Simulation summary

NbAlB₄ in Pmmm, +1.2% biaxial strain in the (100) plane | GGA-PBE | longest distance from B to its first shell of neighbours 1.820 Å | strain normal to the (100) plane -0.444 %
YInSc₅N₇ in Cm, +2% biaxial strain in the (001) plane | GGA-PBEsol | energy relative to the unstrained cell 11.44 meV/atom | mean in-plane stress, positive in tension 7.600 GPa
ZnTe in F-43m, +3% biaxial strain in the (001) plane, other dimensions held | GGA-PBEsol (remark: doubtful) | energy relative to the unstrained cell 13.52 meV/atom
monoclinic hafnium dioxide | optB88-vdW | mean electron mass 1.48 m_e
copper indium oxide (CuInO₂) in P4mm | PBE+D3(BJ) | density of states within about 0.2 eV of the Fermi level 0.295 states/eV per atom | mean Fermi velocity 5.754 10⁵ m/s
GeBiGaSe₄ in I4̄m2 | GGA-PBE | volume 25.4 Å³/atom
double perovskite Ba₂CoWO₆, +0.75% biaxial strain in the (001) plane | GGA-PBEsol | net moment 0.30 μB/atom; vs experiment: unstrained Ba2CoWO6 (Fm-3m): saturation moment per atom = 0.21 μB (in a saturating field, 1.6 K, pulsed-field magnetization)
FePt₂Co in Pmmm | GGA-PBEsol | volume 13.2 Å³/atom
MnCo in P4/mmm | LAK | density of states within about 0.4 eV of the Fermi level 0.590 states/eV per atom | spin polarisation near the Fermi level -29.92 % | largest spin moment on one atom 3.932 μB
O3-type NaCrS2 in R-3m, -2% biaxial strain in the (0001) plane | GGA-PBEsol (remark: without LO-TO splitting) | top optical phonon 331 cm-1
ordered PdGe₀.₅Si₀.₅ in P4/mmm, at 8 GPa | GGA-PBE | volume 14.5 Å³/atom
wurtzite aluminium antimonide, +1.2% biaxial strain in the (0001) plane | MACE-MPA-0 (machine-learned potential) | volume 30.4 Å³/atom; vs experiment: unstrained AlSb (F-43m): volume = 28.86 Å³/atom (diffraction)
GeSiO₃ in Amm2 | GGA-PBE (remark: doubtful) | hole mass (harmonic mean over directions) 1.394 m_e
ordered PbTe₀.₅S₀.₅ in R3̄m, -1.5% biaxial strain in the (0001) plane | PBE0 | computed band gap 1.38 eV
Zn₂HgSTe₂ in P3m1 | GGA-PBEsol | volume 27.0 Å³/atom
Mo₃SSe₃Te₂, nanosheet, +0.5% biaxial strain in its plane | DFT-LDA (remark: doubtful) | electron affinity 4.00 eV
NbMn₂Al in Fm3̄m | GGA-PBE | volume 13.5 Å³/atom
AgBSe₂ in Cm, at 5 GPa | GGA-PBEsol | lattice constant a 8.253 Å | lattice constant b 3.222 Å | lattice constant c 6.051 Å | density 6.387 g/cm³ | mean distance to the nearest neighbour 2.066 Å | mean distance from the Ag site to its 7 nearest neighbours 2.748 Å
monoclinic nickel tungsten oxide, -2% biaxial strain in the (100) plane | GGA-PBEsol | net moment 0.33 μB/atom
Ag₂ZnSnO₄ in P3̄m1 | GGA-PBE | volume 14.8 Å³/atom
Ga₂B₂N₃P in P3m1 | MS2 | density of states within about 0.2 eV of the Fermi level 0.218 states/eV per atom
elemental tantalum (Ta) in Im3̄m, +4.5% biaxial strain in the (110) plane | r²SCAN | density 16.02 g/cm³ | mean distance to the nearest neighbour 2.813 Å | shortest distance from Ta to its first shell of neighbours 2.813 Å | longest distance from Ta to its first shell of neighbours 2.994 Å | strain normal to the (110) plane -5.141 %; vs experiment: unstrained Ta (Im-3m): density = 16600 kg/m³ (at STP)
dolomite (CaMgC₂O₆), -2.4% biaxial strain in the (0001) plane | GGA-PBEsol | static permittivity 7.8; vs experiment: unstrained CaMgC2O6 (dolomite, R-3): static permittivity = 6.8 (at GHz frequency)
Ga3Al in I4/mmm, at 16 GPa | DFT-LDA | volume 14.3 Å³/atom